DFT results

## Hf2CrRh (P4/mmm)
r²SCAN+rVV10 results
density of states within about 0.4 eV of the Fermi level: 0.583 states/eV per atom
spin polarisation near the Fermi level: -52.33 %
largest spin moment on one atom: 1.695 μB

## L12 MnPt₃ (Pm3̄m)
r2SCAN results
density of states within about 0.4 eV of the Fermi level: 0.682 states/eV per atom
spin polarisation near the Fermi level: 11.28 %
largest spin moment on one atom: 4.120 μB
measured: ordered moment = 3.6 μB (for Mn, 77 K, neutron diffraction with magnetization)

## Ti₅Te₄ (I4/m), neutral Te vacancy (VTe), 27-atom supercell
LDA results
density of states within about 0.4 eV of the Fermi level: 1.048 states/eV per atom

## La₂Pt₄AuSn₃ (P4̄m2), neutral interstitial H atom (Hᵢ), 30-atom supercell
PBEsol results
density of states within about 0.4 eV of the Fermi level: 0.571 states/eV per atom

## Fe₇PdB₄ (Amm2), large pair separation
r2SCAN results
density of states within about 0.4 eV of the Fermi level: 0.451 states/eV per atom
spin polarisation near the Fermi level: -41.47 %
net spin moment of the cell: 33.06 μB
largest spin moment on one atom: 2.663 μB
interaction energy of the pair (negative for attraction): -0.016 eV

## W2Si (Fddd), Ga substituting for Si, 1 in 12
PBEsol results
density of states within about 0.4 eV of the Fermi level: 0.507 states/eV per atom

## D0c Pt₃Al, Pd at the Al position (PdAl), 25% Pd substitution
rVV10 results
density of states within about 0.4 eV of the Fermi level: 0.883 states/eV per atom

## Nb₂WMo₄ (R3m), vanadium at the Mo position (next to 4 Mo and 4 Nb), substituted fraction x = 1/16
BEEF-vdW results
density of states within about 0.4 eV of the Fermi level: 0.560 states/eV per atom